DFT results

At the PBEsol level, CrMoN2 (chromium molybdenum nitride) (#156) (under biaxial strain of -1% in the (0001) plane) shows a volume per atom of 8.7 Å^3/atom. According to PBE, ordered GaP0.4As0.6 (#119) (ε_[100] = -0.5%, uniaxial) has a volume per atom of 22.5 Å^3/atom. At the optB88-vdW level, AgYNF (#156) (remark: doubtful) shows a volume per atom of 17.1 Å^3/atom. According to r2SCAN, cubic lead hafnate has a volume per atom of 14.0 Å^3/atom. Experimentally, PbHfO3 (Pbam) has a volume of 14.10 Å³/atom (100 K, diffraction).